## Na<sub>2</sub>EuScO<sub>4</sub> (Cm, No. 8)
PBEsol results
f → unoccupied band transition energy within Hubbard-I: 7.8 eV

## shandite-type Co<sub>3</sub>Sn<sub>2</sub>S<sub>2</sub>
r2SCAN results
magnetic moment: 0.14 μB per atom
experiment: saturation moment per atom = 0.1412 μB (single crystal, 50 K, saturation magnetisation from M-H loop)

## Mn<sub>4</sub>Fe<sub>3</sub>Nb<sub>3</sub>O<sub>20</sub> (Cmmm, No. 65)
r2SCAN+U results
average volume per atom: 10.4 Å^3/atom

## Mn3AuN (Pm-3m)
r2SCAN results
remark: the magnetic order is undecided
largest atom-resolved magnetic moment: 3.29 μB
saturation magnetization: 1.98 T
unsigned degree of spin polarisation at E<sub>F</sub>: 19 %
FM stabilisation energy against the most favourable competing order: 1.9 meV per magnetic atom

## lithium aluminum disulfide (LiAlS<sub>2</sub>) (P4<sub>1</sub>2<sub>1</sub>2, No. 92)
r2SCAN results
average volume per atom: 20.5 Å^3/atom

## RbAlO2 (Pna21)
PBE results
calculated band gap E<sub>g</sub>: 3.75 eV

## AlB2-type CrB2 (P6/mmm), no spin
r2SCAN results
average volume per atom: 7.4 Å^3/atom
experiment: CrB2 (P6/mmm): volume = 7.82 Å³/atom (diffraction)

## PdSn (P-6m2, No. 187)
r2SCAN results
magnetic moment: 0.00 μB per atom

## Cs<sub>2</sub>LuInCl<sub>6</sub> (Fm-3m, No. 225)
r2SCAN results
average volume per atom: 35.2 Å^3/atom

## CsCl<sub>2</sub> (P4<sub>2</sub>/nmc, No. 137)
r2SCAN results
enthalpy of formation: -1.53 eV per atom

## KFeAsO<sub>4</sub> (R-3, No. 148)
r2SCAN+U results
largest atom-resolved magnetic moment: 3.47 μB
saturation magnetization: 0.00 T
FM stabilisation energy against the most favourable competing order: -5 meV per magnetic atom

## HfTi<sub>7</sub>C (P3m1, No. 156)
r2SCAN results
magnetic moment: 0.00 μB per atom

## SiPN3 (Cc)
a fit to the RPA's screening (on r2SCAN's bands) results
screening parameter μ: 1.41 Å⁻¹

## Cs<sub>4</sub>PbMnTe<sub>4</sub> (I-4, No. 82)
PBE results
enthalpy of formation: -0.75 eV per atom

## MnFe2Ge2 (Pmma)
r2SCAN results
enthalpy of formation: -0.05 eV per atom

## CaMn<sub>2</sub>C<sub>2</sub> (I4/mmm, No. 139)
r2SCAN results
enthalpy of formation: -0.09 eV per atom

## HfNbI6 (P-62m)
r2SCAN+D4 results
ρ: 5.57 g cm⁻³
decomposition energy (negative if stable): 43 meV atom⁻¹
Fermi-level density of states: 0.34 per eV per atom

## CuCr<sub>2</sub>Se<sub>3</sub>Cl (Ima2, No. 46)
r2SCAN results
average volume per atom: 20.2 Å^3/atom

## LiTcIr2 (P-6m2)
r2SCAN results
enthalpy of formation: -0.21 eV per atom

## cadmium metasilicate (CdSiO<sub>3</sub>) (R-3, No. 148)
HSE06 results
calculated min. direct gap: 4.31 eV
experiment: CdSiO3 (P21/c): band gap = 5.1 eV (powder, 10 K, synchrotron UV-VUV luminescence excitation edge)

## Sr2ScSbO6 (R-3)
G0W0 from r2SCAN (with r2SCAN's spin-orbit coupling added) results
minimum vertical band gap from one-shot GW with spin-orbit coupling: 6.64 eV
calculated difference between the direct and fundamental band gaps (G0W0+SOC): 0.05 eV

## KCoO<sub>2</sub> (I-42d, No. 122)
PBE results
ρ: 3.57 g cm⁻³
decomposition energy (negative if stable): 26 meV atom⁻¹
energy of cohesion: 4.26 eV per atom
Fermi-level density of states: 0.41 per eV per atom
experiment: KCoO2 (tetragonal, P4/nmm): density = 3.65 g/cm³ (powder, directly measured, not X-ray density)

## Cs2PbCl4 (I4/mmm)
HSEsol results
enthalpy of formation: -1.76 eV per atom

## A15 Mo<sub>3</sub>Ga (Pm-3n, No. 223)
r2SCAN results
average volume per atom: 15.1 Å^3/atom
experiment: volume = 15.05 Å³/atom (2 K, diffraction)